When L10 NiCu [P4/mmm] is calculated with MS2, the volume per atom is 10.7 A^3/atom. We ran PBEsol on fcc platinum (at 1.5 GPa) and found that its density of states within about 0.2 eV of the Fermi energy is 1.753 states/eV per atom, its average Fermi velocity is 4.403 10⁵ m/s, its direction-averaged Drude plasma frequency is 8.932 eV and its directionally averaged resistivity–mean free path product is 3.436 10⁻¹⁶ Ω m². In experiments on Pt (fcc, Fm-3m) at ambient pressure, the plasma energy is 5.15 eV (optical). When α-elemental tin [Fd-3m, no. 227] is calculated with r2SCAN (remark: without LO-TO splitting), the top zone-centre optical mode is 191 cm-1. Experiment gives Sn (alpha-Sn, diamond structure, Fd-3m) a highest zone-centre phonon of 197 cm⁻¹ (film, Raman spectroscopy). When boron nitride (BN) [F-43m, no. 216] (-1% (001) biaxial strain) is calculated with PBE, the static dielectric constant is 6.9. When unstrained BN (cubic, F-43m) is measured, the static permittivity is 7.1 (300 K, IR reflectivity). When rhombohedral BiFeO3 [R3c] (+0.5% uniaxial strain along [11-20]) is calculated with PBE (remark: not the ground state), the net magnetization is 0.78 μ_B/atom. When BiFeO3 (perovskite) is measured, the saturation moment per atom is 0.01 μB (in a saturating field, 5 K, weak ferromagnetism of canted antiferromagnet, epitaxial film, SQUID magnetometry). We ran r2SCAN+rVV10 on Ga3In3Se5Te [Cm, no. 8] and found that its volume per atom is 28.0 A^3/atom. When the calcium tin titanium oxide CaSnTi2O6 [Pmm2, no. 25] is calculated with HSE06, the calculated smallest valence-to-conduction band gap at the same k-point is 3.191 eV. When Sc2Ag5Al [R-3m] is calculated with PBE, the crystallographic density D_x is 7.408 g/cm^3, the average nearest-neighbor distance is 2.835 Å, the cell parameter a is 4.701 Å, the cell parameter along the c axis is 23.05 Å and the ⟨d⟩ from the Sc site to its 14 NNs is 3.072 Å. We ran PBEsol on cubic antiperovskite SnCa3O (same cell size and shape as Ca3PbO) and found that its average nearest-neighbor distance is 2.601 Å and its ⟨d⟩ from the Sn site to its 12 NNs is 3.396 Å. When TaMoSn2S8 [Pmm2] (+1% biaxial strain in the (010) plane) is calculated with r2SCAN+D3(BJ), the volume per atom is 21.5 A^3/atom. We ran PBEsol on diaspore (HAlO2) [Pnma, no. 62] and found that its calculated electronic band gap is 5.91 eV. We ran PET-OMAD-S (machine-learned potential) on a sheet of GaHgSSe and found that its average in-plane Young's modulus Y_2D is 35.01 N/m. When the lanthanum ruthenium iron silicide La2Ru3Fe3Si4 [P2/m, no. 10] (-1.5% [010] uniaxial strain, lateral dimensions fixed) is calculated with PBE, the density of states within about 0.4 eV of the Fermi energy is 0.830 states/eV per atom, the spin polarisation near the Fermi level is -43.63 %, the largest single-site spin moment (m_max) is 1.503 Bohr magnetons and the tension-positive uniaxial stress is -3.667 GPa. We ran PBEsol on SiGe2N4 [I-42d, no. 122] (-0.5% (001) biaxial strain) (remark: without LO-TO splitting) and found that its top zone-centre optical mode is 896 cm-1. When cubic double perovskite barium yttrium niobate (+1.5% (110) biaxial strain) is calculated with HSE06@PBE, the calculated electronic band gap is 4.69 eV. Experiment gives unstrained Ba2YNbO6 (Fm-3m) a band gap of 3.8 eV (powder, diffuse reflectance). When HoVGe [Pnma] is calculated with PBE, the volume per atom is 19.6 A^3/atom. When theta-aluminum(III) oxide (ε_[010] = +4.5%, uniaxial) is calculated with PET-OMAD-S+D3(BJ) (machine-learned potential), the volume per atom is 9.5 A^3/atom. Experimentally, unstrained Al2O3 (C2/m) has a volume of 9.37 Å³/atom (diffraction). We ran vdW-DF on Ti [Fm-3m] and found that its density of states within about 0.2 eV of the Fermi energy is 1.782 states/eV per atom, its average Fermi velocity is 3.317 10⁵ m/s, its Voigt–Reuss–Hill shear modulus is 34.10 GPa, its aggregate Young's modulus Y (VRH) is 92.35 GPa, its C11 is 126.2 GPa and its C12 is 95.01 GPa. In the lab, Ti (hcp, P63/mmc) shows a Young's modulus of 110 GPa. In the lab, Ti (α (hcp), P63/mmc) shows a shear modulus of 45.6 GPa (293 K). When Hf2Si2PI [P4mm] (+2% uniaxial strain along [001]) is calculated with PBEsol (remark: doubtful), the density of states within about 0.2 eV of the Fermi energy is 0.206 states/eV per atom. We ran PBE on the magnesium cadmium copper oxide Mg3CdCu4O8 [Amm2, no. 38] and found that its volume per atom is 11.9 A^3/atom. When 9R elemental lithium [R-3m, no. 166] is calculated with PET-MAD-S 1.6 (machine-learned potential), the Voigt–Reuss–Hill shear modulus is 6.39 GPa, the aggregate Young's modulus Y (VRH) is 16.54 GPa, the C11 is 23.83 GPa, the C12 is 13.19 GPa, the C13 is 3.91 GPa and the C33 is 31.26 GPa. Measurements on Li (Im-3m) find a shear modulus of 4.24 GPa and a Young's modulus of 11.47 GPa. We ran PBE+D3(BJ) on CuPt-ordered GaInSb2 (remark: without LO-TO splitting) and found that its top zone-centre optical mode is 208 cm-1. When AsGaSe2Te [Cm, no. 8] is calculated with r2SCAN (remark: doubtful: it includes the strain energy of another functional's geometry), the formation energy is -0.23 eV/atom. We ran PBE0@PBE on a sheet of gallium monosulfide (GaS) (same cell size and shape as GaSe) and found that its ionization potential is 6.90 eV. We ran PBE on the yttrium indium gallium nitride YInGa2N4 [Cm, no. 8] and found that its volume per atom is 12.3 A^3/atom. We ran rSCAN on the hafnium zirconium oxide HfZr3O8 [Amm2, no. 38] (+0.5% (010) biaxial strain) and found that its calculated electronic band gap is 4.65 eV. We ran PBEsol on the hafnium zirconium niobium nitride HfZr2NbN4 [R3m, no. 160] (ε_[0001] = -1.5%, uniaxial) and found that its density of states within about 0.2 eV of the Fermi energy is 0.357 states/eV per atom, its energy relative to the unstrained structure is 2.591 meV per atom and its tension-positive uniaxial stress is -4.774 GPa. When intermetallic AgMg3 [P63/mmc, no. 194] is calculated with PBEsol, the volume per atom is 19.5 A^3/atom. We ran rev-vdW-DF2 on the tantalum tungsten vanadium carbide Ta4WVC6 [P3m1, no. 156] and found that its density of states within about 0.4 eV of the Fermi energy is 0.367 states/eV per atom. When intermetallic La3Sn [Pm-3m, no. 221] is calculated with PBE, the θ_D from elastic constants is 193.2 K. When oldhamite (calcium monosulfide) is calculated with GW (G₀W₀@PBE), the calculated smallest valence-to-conduction band gap at the same k-point is 5.133 eV. Experimentally, CaS (Fm-3m) has a smallest direct gap of 5.3 eV. We ran EAM (force field) on intermetallic MoCo2Al [Fm-3m, no. 225] (ε_[001] = -3%, uniaxial) and found that its volume per atom is 13.6 A^3/atom.